Computed values

We ran PBE on AlO6Sr2Ta (space group R-3) and found that its shear modulus is 98.5 GPa and its E-modulus is 247 GPa.
We ran r2SCAN on CMgN2 (space group I-42d) and found that its calculated direct band gap is 4.88 eV.
When ILiMnO6 (space group R-3) is calculated with r2SCAN, the average volume per atom is 12 Å³/atom.
We ran a Pourbaix diagram (r2SCAN, with tabulated energies of ions and oxides) on K2Pd3Se4 (space group Fmmm) and found that its worst-case fractional loss of atoms except O and H by dissolution or volatilisation at pH 1 for potentials from −0.7 to 0.7 V is 67 %, its volume ratio of oxygen-containing solid products to the parent phase at its least stable potential between −0.7 and 0.7 V at pH 1 is 0.0 and its worst-case Pourbaix instability (pH = 1, E = −0.7 to 0.7 V) is 0.50 eV per atom.
When InPdY (space group P-62m) is calculated with r2SCAN, the shear modulus is 28 GPa and the E-modulus is 76 GPa.
When Hg3CrSe2F6 (space group P-3m1) is calculated with r2SCAN+U+rVV10, the calculated E_g is 1.0 eV.
When Heusler GaRu2Ti is calculated with r2SCAN, the shear modulus is 99 GPa and the E-modulus is 259 GPa.
We ran r2SCAN on B2H9Nd (space group Cm) and found that its average volume per atom is 10 Å³/atom.
We ran PBEsol on rock-salt AsSn (space group Fm-3m) and found that its ω_ln is 13.8 meV, its λ_L (clean limit) is 27 nm, its clean-limit coherence length is 1931 nm and its electron–phonon coupling constant times mean square phonon energy is 104 meV².
In experiments on Al2S4Zn (layered hexagonal), the band gap is 4.36 eV. When Al2S4Zn (space group I-4) is calculated with r2SCAN+rVV10, the calculated E_g is 3.6 eV.
When FeNd2O5Ra (space group I4/mcm) is calculated with r2SCAN+U, the relative mass loss Δm/m_0 for the first O2 release step is 2.5 %.
When Cu3IrMn2Pt2 (space group P4/mmm) is calculated with r2SCAN, the total magnetic moment per atom is 0.0 μB per atom.